Crystal & Symmetry & System & Functional & Result & measured \\
\hline
rhombohedral CdHg$_{3}$S$_{2}$Te$_{2}$ & R3m & (11$\bar{2}$0)-oriented surface, slab thickness = 4.4 Å & hybrid DFT (HSE06) & electron affinity 3.7 eV & - \\
orthorhombic SrPd$_{2}$Bi & Pna2$_{1}$ & - & DFT (PBEsol) & heat of formation -0.6 eV/atom & - \\
trigonal CsRbCd$_{2}$P$_{2}$ & P$\bar{3}$m1 & (11$\bar{2}$0)-oriented surface, slab thickness = 8.8 Å & HISS & theoretical minimum direct band gap 1.849 eV & - \\
monoclinic Ti$_{5}$NbCo$_{6}$ & C2/m & - & BEEF-vdW & DOS near E$_{F}$ (about ±0.4 eV) 0.937 states/eV per atom & - \\
monoclinic Ge$_{3}$Bi$_{2}$S$_{6}$ & Cm & As replacing S (AsS) (site 3 of 6), 1 in every 18 substituted & HSEsol & DOS near E$_{F}$ (about ±0.4 eV) 0.127 states/eV per atom & - \\
rhombohedral InSbGeTe$_{4}$ & R3m & 2D sheet, 1 monolayer & DFT-LDA & heat of formation -0.1 eV/atom & - \\
Pd3AsSe & C2/m & (001) surface, 12.8 Å film & r²SCAN+rVV10 & surface energy γ 0.7 J/m2 & - \\
orthorhombic WMoGe$_{4}$ & Cmmm & - & PBEsol+DMFT & theoretical bandgap 0.0 eV & - \\
orthorhombic AgCNS & Pnnm & Pb substituting for Ag, 1 in 8 & DFT (r2SCAN) & total spin moment per cell 1 μB; highest spin magnetic moment among all atomic sites 0.148 μB & - \\
orthorhombic CaZnSn & Cmcm & - & DFT (PBEsol) & mean atomic volume 24 Å³/atom & CaZnSn (P63mc): volume 23.86 Å³/atom (diffraction) \\
triclinic HgZnC$_{4}$N$_{4}$S$_{4}$ & P1 & neutral vacancy on the N sublattice (VN), 28-atom supercell & HISS & theoretical energy gap between occupied and unoccupied states 1.766 eV; total spin moment per cell 1 μB; highest spin magnetic moment among all atomic sites 0.347 μB & - \\
YAgSe2 & P-421m & - & PET-OMat-S (machine-learned potential) & heat of formation -1.2 eV/atom & - \\